Simulation summary

Task: estimate the HSE06 hybrid DFT result for GeH3Cl in Cmc21.
Answer: theoretical direct band gap 6.16 eV

Task: estimate the Boltzmann equation in PET-MAD (on a structure that the potential relaxed and DFT didn't) result for orthorhombic Na2GeO3 in Cmc21, no. 36 (temperature: 300).
Answer: κ-weighted median phonon MFP (MLIP, BTE, 300 K) 21.5 nm

Task: estimate the HSE06, of the electrons alone, at long wavelengths result for LiNbWO6 in R3.
Answer: birefringence 0.089 and real part of the refractive index 2.160

Q: What does r2SCAN+rVV10 give for CsAsO2 in C2/c?
A: The density is 4.70 g/cm^3, the decomposition energy (negative if stable) is 56 meV per atom and the E_coh per atom is 4.00 eV per atom.

Task: estimate the r2SCAN+rVV10 result for Na2InBr3 in P4/nmm.
Answer: formation energy per atom -1.41 eV per atom

Q: What does r2SCAN meta-GGA give for tetragonal thallium aluminum oxide (TlAlO2) in I-42d, no. 122?
A: The average electron effective mass is 0.60 m_0.

Task: estimate the r2SCAN meta-GGA result for monoclinic TaTlOI4 in C2/m, no. 12.
Answer: electronic dielectric constant 7.12

Q: What does r2SCAN meta-GGA give for hexagonal lanthanum magnesium aluminum selenide (La3MgAlSe7) in P63, no. 173?
A: The theoretical E_gap is 2.49 eV.

Task: estimate the r2SCAN meta-GGA result for Ra2PdH4 in P-3m1.
Answer: formation energy per atom -0.43 eV per atom

Q: What does Boltzmann equation in PET-MAD, on a structure that the potential relaxed and DFT didn't give for orthorhombic Li2Ge2S5 in Cmc21, no. 36 (temperature: 300)?
A: The off-diagonal fraction κOD/κL at 300 K (phonon Boltzmann transport, MLFF) is 4 %, the four-phonon scattering fraction for heat-carrying phonons at 300 K (BTE, MLIP) is 9 % and the κ-weighted median phonon MFP (MLIP, BTE, 300 K) is 50.4 nm.

Task: estimate the r2SCAN+rVV10 result for trigonal tantalum niobium sulfide (TaNbS4) in P-3m1, no. 164.
Answer: density 5.72 g/cm^3, decomposition energy (negative if stable) 33 meV per atom, E_coh per atom 5.75 eV per atom and total DOS at the Fermi energy 0.58 per eV per atom

Q: What does G₀W₀@r2SCAN give for monoclinic IrSbAs in P21/c, no. 14 (start: r²SCAN)?
A: The smallest vertical quasi-particle gap at the G₀W₀ level with an r²SCAN reference is 1.39 eV and the r2SCAN-based G0W0 direct–fundamental gap difference is 0.08 eV.

Task: estimate the r2SCAN+rVV10 result for monoclinic thallium indium sulfide (TlInS2) in C2/c, no. 15.
Answer: density 5.90 g/cm^3, decomposition energy (negative if stable) 35 meV per atom and E_coh per atom 3.47 eV per atom

Task: estimate the r2SCAN meta-GGA result for KTb2CuS4 in Cmcm.
Answer: formation energy per atom -1.94 eV per atom

Task: estimate the HSE06 hybrid DFT result for trigonal Rb2NaYB2O6 in P-3m1, no. 164.
Answer: formation energy per atom -2.54 eV per atom

Q: What does r2SCANh give for triclinic Al3In3Si5O16 in P1, no. 1?
A: The total magnetic moment per atom is 0.00 μB per atom.

Q: What does r2SCAN+rVV10 give for Sr2AuBi in Fm-3m?
A: The total magnetic moment per atom is 0.00 μB per atom.

Q: What does r2SCAN meta-GGA give for trigonal lead telluride (PbTe2) in P3m1, no. 156?
A: The theoretical E_gap is 0.35 eV.

Task: estimate the r2SCAN+rVV10 result for tetragonal barium calcium lanthanum selenide (Ba3CaLa8Se16) in P-4, no. 81.
Answer: theoretical E_gap 2.17 eV

Task: estimate the r2SCAN+rVV10 result for orthorhombic cesium antimonide (CsSb) in P212121, no. 19.
Answer: total magnetic moment per atom 0.00 μB per atom

Task: estimate the DFT-LDA result for Y8C3I9 in C2/m.
Answer: total magnetic moment per atom 0.00 μB per atom

Q: What does r2SCAN+rVV10 give for baddeleyite TiO2?
A: The formation energy per atom is -3.35 eV per atom.
Experiment gives TiO2 (phase not stated) a formation enthalpy of -944.7 kJ/mol (298 K).

Task: estimate the HSE06 hybrid DFT result for monoclinic sodium titanium oxide (Na2Ti6O13) in C2/m, no. 12 (remark: without LO-TO splitting).
Answer: highest Γ-point phonon frequency 978 cm⁻¹

Q: What does r2SCAN, of the electrons alone, at long wavelengths give for monoclinic PbBrCl3 in P21/m, no. 11?
A: The birefringence is 0.689 and the real part of the refractive index is 2.073.

Q: What does r2SCAN+rVV10 give for tetragonal cesium palladium iodide (Cs2PdI6) in I4/mmm, no. 139?
A: The formation energy per atom is -0.92 eV per atom.

Q: What does linear response in PBEsol give for tetragonal BiThPo in P4/nmm, no. 129?
A: The electron-phonon coupling constant λ is 0.28.

Q: What does GGA-PBEsol give for PdPtSi in I-4m2?
A: The electron-phonon-coupling-weighted log-average phonon energy is 14.3 meV and the electron–phonon coupling constant times mean square phonon energy is 116 meV².

Task: estimate the r2SCAN meta-GGA result for monoclinic MgSi2O5 in P2/c, no. 13 (remark: without LO-TO splitting).
Answer: highest Γ-point phonon frequency 1210 cm⁻¹

Q: What does HSE06 hybrid DFT give for CrVO4-type GaPO4?
A: The theoretical direct band gap is 5.67 eV.
In experiments on GaPO4 (P3121), the band gap is 7.1 eV.

Task: estimate the r2SCAN meta-GGA result for cubic Li-Pd-Al compound Li2PdAl in F-43m, no. 216.
Answer: electrical resistivity of a square nanowire 8 nm wide at 300 K (r2SCAN) 18.9 μΩ·cm

Task: estimate the GGA-PBEsol result for cubic hafnium indium carbide (Hf3InC) in Pm-3m, no. 221 (wavelength: 633, thickness: 10).
Answer: CIELAB chroma C*ab 10, flat-surface solar absorptance 51 %, visible light transmittance of a 10 nm thick film 20 % and spectral bandwidth of optical hyperbolicity 0.00 eV

Q: What does HSE06 hybrid DFT give for orthorhombic cadmium indium bromide (CdInBr3) in Pnma, no. 62?
A: The theoretical direct band gap is 1.92 eV.